Calculated properties

Crystal  Symmetry  System  Method  Remark  Result  expt.
Mn3Al2Si3O12  Ia-3d  -  r2SCAN  -  cohesive energy 6.04 eV/atom  -
C15 PrPt2  -  -  rVV10  -  formation energy from the elements -1.01 eV/atom  -
face-centered cubic gold  -  -  r²SCAN+rVV10  -  isotropic shear modulus 21.7 GPa; isotropic modulus of elasticity E 62.3 GPa; orientation-averaged Poisson's ratio 0.438; stiffness matrix element C11 184 GPa; stiffness matrix element C12 159 GPa; stiffness matrix element C13 159 GPa  shear modulus 28.5 GPa (polycrystal, hard-drawn), Young's modulus 77 GPa (298 K, commercially pure), Poisson's ratio 0.43, C11 192.44 GPa (single crystal, 296.5 K), C12 162 GPa (cubic, single crystal, 298 K, adiabatic)
cubic BZO  Pm-3m  -  rVV10  the highest polar mode's  ω_TO(Γ) 491 cm^-1  -
Cu2ZnSnS4  I-4  -  HSEsol  -  average volume per atom 19.5 Å^3/atom  volume 20.02 Å³/atom (293 K, diffraction)
Pb4(BO3)2(SO4)  P21/c  -  rev-vdW-DF2  -  average volume per atom 14.8 Å^3/atom  volume 14.55 Å³/atom (294 K, diffraction)
cubic ytterbium hexaboride  Pm-3m  -  r2SCAN  -  unit cell dimension a 4.111 Å  a = 4.13 Å (D2_1 (CaB6 type))
calomel (dimercury dichloride)  -  -  HSE06+D3  -  unit cell dimension a 4.443 Å; unit-cell parameter c 10.960 Å  a = 4.478, c = 10.91 Å (calomel, tetragonal)
tetragonal manganese distannide  I4/mcm  -  HSEsol  -  magnetic moment per atom 1.25 Bohr magnetons per atom  -
ScCl3  R-3  -  r²SCANh  -  unit cell dimension a 6.412 Å; unit-cell parameter c 18.357 Å  a = 6.39, c = 17.82 Å (DO5)
tetragonal TiAu2  I4/mmm  -  vdW-DF3-opt2  -  unit cell dimension a 3.436 Å; unit-cell parameter c 8.537 Å  a = 3.43, c = 8.538 Å (diffraction)
monoclinic thallium gallium selenide  -  -  r²SCAN+rVV10  -  cohesive energy 3.37 eV/atom  -
defect chalcopyrite zinc gallium sulfide  I-4  structure relaxed at the r²SCAN level  r²SCAN0  -  calculated band gap 4.54 eV  -
antifluorite disodium sulfide  Fm-3m  -  optB86b-vdW  -  isotropic shear modulus 18.5 GPa; isotropic modulus of elasticity E 45.9 GPa; orientation-averaged Poisson's ratio 0.241; stiffness matrix element C11 55.0 GPa; stiffness matrix element C12 16.7 GPa; stiffness matrix element C13 16.7 GPa  C11 81.4 GPa (antifluorite), C12 33.4 GPa (antifluorite)
CaC2-type lutetium dicarbide  -  -  r²SCAN+D4  -  average volume per atom 12.6 Å^3/atom  -
hexagonal perovskite Ba5Nb4O15  -  -  r2SCAN  -  calculated band gap 3.21 eV  band gap 3.59 eV (powder, UV-vis diffuse reflectance)
tetragonal dodecacalcium hepta-aluminate  I-4  -  HSEsol  -  formation energy from the elements -3.21 eV/atom  Ca12Al14O33 (I-43d): formation enthalpy -19414 kJ/mol (298 K)
berthierite (FeSb2S4)  -  -  r²SCAN+D4  -  formation energy from the elements -0.37 eV/atom  formation enthalpy -256.2 kJ/mol, or -0.3793 eV/atom (298.15 K, critical compilation of equilibrium and calorimetric data)
cubic Pd2TiIn  Fm-3m  -  r2SCAN  -  average volume per atom 16.5 Å^3/atom  -
tetragonal Cr5Si3  I4/mcm  -  r²SCAN+rVV10  -  average volume per atom 12.1 Å^3/atom  volume 12.18 Å³/atom (diffraction)
Ca2AlNbO6  P21/c  -  revPBE  -  static dielectric constant 29.9  static permittivity 30 (dielectric resonator)
sulvanite Cu3VS4  P-43m  -  revPBE  without LO-TO splitting  maximum zone-center phonon frequency (no LO-TO splitting) 431 cm^-1  -
cubic zinc chromite  Fd-3m  -  r²SCAN+D3  -  formation energy from the elements -2.29 eV/atom  formation enthalpy -1548.1 kJ/mol, or -2.2921 eV/atom (298 K)
spinel Mn ferrite  -  -  HSEsol  -  isotropic shear modulus 68.3 GPa; isotropic modulus of elasticity E 183 GPa; orientation-averaged Poisson's ratio 0.336; stiffness matrix element C11 246 GPa; stiffness matrix element C12 155 GPa; stiffness matrix element C13 155 GPa  -
hexagonal yttrium indate  P6_3cm  -  PBE  -  static dielectric constant 14.2  static permittivity 10 (hexagonal, 298 K, impedance analysis)
cubic cadmium(II) fluoride  -  -  HSEsol  -  ion-clamped dielectric constant 2.56  electronic permittivity 2.4 (fluorite, 80 K)
cubic iron(II) chromite  Fd-3m  -  BEEF-vdW  -  magnetic moment per atom 0.29 Bohr magnetons per atom  saturation moment per atom 0.1143 μB (powder)
C15 YFe2  Fd-3m  -  LDA  -  magnetic moment per atom 0.86 Bohr magnetons per atom  saturation moment per atom 0.9333 μB
AuCu3-type TmIn3  -  -  PBEsol  -  formation energy from the elements -0.43 eV/atom  -
wurtzite zinc(II) oxide  -  -  r²SCAN+D4  -  unit cell dimension a 3.227 Å; unit-cell parameter c 5.193 Å  a = 3.25, c = 5.213 Å (wurtzite, 298 K)
red bronze KMo3O9  C2/m  -  BEEF-vdW  -  average volume per atom 14.8 Å^3/atom  volume 13.59 Å³/atom (diffraction)
orthorhombic BeSiN2  Pna21  -  PBE+D3  -  incompressibility 231 GPa  -